- tetragonal Mn2NdSi2 (space group I4/mmm), [001] axis strained uniaxially by -2%: PBEsol unit-cell edge length a 3.899 angstrom, lattice parameter c 10.24 angstrom, ρ_calc 6.617 g cm⁻³, mean distance to the closest neighbouring atom 2.478 angstrom, shortest Mn nearest-neighbour distance 2.339 angstrom, maximum first-shell bond length around manganese 2.339 angstrom; vs lab value: unstrained Mn2NdSi2 (I4/mmm): a = 3.998, c = 10.51 Å (diffraction)